[DFT (PBEsol)] Ta3HfC4 [P4/mmm, no. 123], in the unit cell of Ta3TiC4: mean density of states in a window of roughly ±0.2 eV centred on EF = 0.296 states/eV per atom
[DFT (PBEsol)] Ti [P6/mmm], +2.25% shear strain between [11-20] and [0001]: mean density of states in a window of roughly ±0.2 eV centred on EF = 0.965 states/eV per atom, average Fermi velocity = 2.275 10⁵ m/s, isotropically averaged Drude plasma energy = 3.229 eV, direction-averaged ρλ = 13.95 10⁻¹⁶ Ω m², strain energy = 1.457 meV atom⁻¹, shear stress = 1.251 GPa [observed: unstrained Ti (P63/mmc): plasma energy = 2.52 eV (Drude fit by eye to infrared optical constants)]
[r2SCAN meta-GGA] LiCu2Ge [Fm-3m, no. 225]: mean density of states in a window of roughly ±0.2 eV centred on EF = 0.224 states/eV per atom, average Fermi velocity = 11.08 10⁵ m/s
[DFT (PBEsol)] MgCu2Ge [Fm-3m], on the lattice of LiCu2Ge: mean density of states in a window of roughly ±0.2 eV centred on EF = 0.196 states/eV per atom, average Fermi velocity = 7.598 10⁵ m/s
[DFT (PBEsol)] bcc Pb: mean density of states in a window of roughly ±0.2 eV centred on EF = 0.577 states/eV per atom, average Fermi velocity = 13.45 10⁵ m/s
[r2SCAN meta-GGA] NaTl-type LiZn [Fd-3m], +3.6% shear strain between [001] and [110]: mean density of states in a window of roughly ±0.2 eV centred on EF = 0.293 states/eV per atom, average Fermi velocity = 10.60 10⁵ m/s, isotropically averaged Drude plasma energy = 8.112 eV, direction-averaged ρλ = 8.395 10⁻¹⁶ Ω m², strain energy = 2.442 meV atom⁻¹, shear stress = 1.664 GPa
[DFT (PBE)] HfZr2C3 [P-3m1, no. 164], in the unit cell of HfTa2C3: mean density of states in a window of roughly ±0.2 eV centred on EF = 0.136 states/eV per atom
[r2SCAN meta-GGA] NbIr3 [Pm-3m]: mean density of states in a window of roughly ±0.2 eV centred on EF = 0.343 states/eV per atom, average Fermi velocity = 6.602 10⁵ m/s
[PBE+rVV10L] α-MoB2 [P6/mmm]: mean density of states in a window of roughly ±0.2 eV centred on EF = 0.497 states/eV per atom, average Fermi velocity = 6.427 10⁵ m/s, isotropically averaged Drude plasma energy = 8.167 eV, basal-plane Drude plasma energy ħω_p = 7.852 eV, unscreened plasma frequency along c = 8.763 eV, direction-averaged ρλ = 5.221 10⁻¹⁶ Ω m²
[DFT (PBEsol)] CsCl-type SbIn [Pm-3m]: mean density of states in a window of roughly ±0.2 eV centred on EF = 0.584 states/eV per atom, average Fermi velocity = 11.25 10⁵ m/s, isotropically averaged Drude plasma energy = 9.822 eV, direction-averaged ρλ = 6.780 10⁻¹⁶ Ω m²
[DFT (PBE)] delafossite PtCoO2, +3% equibiaxial strain in (0001) (remark: doubtful): mean density of states in a window of roughly ±0.2 eV centred on EF = 0.141 states/eV per atom
[DFT (PBEsol)] Ag3Au [Fm-3m, no. 225], in the unit cell of Li3Au: mean density of states in a window of roughly ±0.2 eV centred on EF = 0.244 states/eV per atom, average Fermi velocity = 13.86 10⁵ m/s, second-order elastic constant C11 = 226.1 GPa, second-order elastic constant C12 = 239.6 GPa, second-order elastic constant C44 = 121.0 GPa